Simulation summary

HSE06@PBE gives Cd2SSe2Zn (No. 8) (+2% biaxial strain in the (100) plane) (remark: doubtful: the k-mesh, or the interpolation on it, may be too coarse) a calculated Eg^dir of 1.522 eV.
DFT (LDA) predicts that B2 SnTe has a bulk modulus B of 52 GPa. As measured, SnTe (Fm-3m) has a bulk modulus of 37.8 GPa (isotropic average of measured elastic constants).
DFT-PBE gives AlAsGaN (No. 156) (remark: doubtful) a density of states N(E) averaged over approximately EF ± 0.2 eV of 0.143 states/eV per atom.
HSE06@PBE predicts that a freestanding sheet of BrNZn2 (+2% biaxial strain in its plane) (remark: doubtful) has an electron affinity (EA) of 3.64 eV.
DFT-PBE gives InAlAsN (Pmm2) (-1.5% biaxial strain in the (001) plane) a calculated Eg of 0.00 eV.
DFT-PBE gives CdTi (No. 129) an a of 2.906 angstrom, a cell length c of 9.084 angstrom, a density of 6.941 g/cm^3 and a mean NN distance of 2.871 angstrom. When it is measured, a = 2.904, c = 8.954 Å (B11).
optB86b-vdW predicts that RhSe2 (No. 194) has a density of states N(E) averaged over approximately EF ± 0.2 eV of 0.742 states/eV per atom.
GFN1-xTB (tight binding) predicts that Ga3AlO6 (R3) has an atomic volume of 10.3 Å³/atom.
DFT-PBE gives Cd2GeO6Ti (No. 146) (+2% biaxial strain in the (0001) plane) a calculated Eg of 2.08 eV.
DFT-PBEsol gives Nb2O6PbTa (No. 38) (remark: doubtful) a density of states N(E) averaged over approximately EF ± 0.2 eV of 0.334 states/eV per atom.
DFT-r2SCAN predicts that ordered Mg0.5Hg0.5Te (No. 166) has a density of 7.188 g/cm^3 and a mean NN distance of 3.003 angstrom.
MACE-MPA-0 (machine-learned potential) gives PtZn2 (No. 225) a Hill shear modulus of 13.39 GPa, a VRH-averaged elastic modulus E of 38.46 GPa, an elastic stiffness coefficient c11 of 115.4 GPa, an elastic stiffness coefficient c12 of 93.60 GPa, an elastic stiffness coefficient c44 of 15.36 GPa and a ν (Hill average) of 0.436.
AM05 gives N3V2Zr (No. 139) a density of states N(E) averaged over approximately EF ± 0.2 eV of 0.656 states/eV per atom.
DFT-r2SCAN gives CrO6Os (No. 127) a formation enthalpy of -1.14 eV atom⁻¹.
MACE-MPA-0 (machine-learned potential) gives Ge2O6SnTi (No. 160) a formation enthalpy of -1.91 eV atom⁻¹.
MACE-MPA-0 (machine-learned potential) predicts that Co2CuO4 (No. 160) (+1% uniaxial strain along [0001]) has an atomic volume of 10.1 Å³/atom.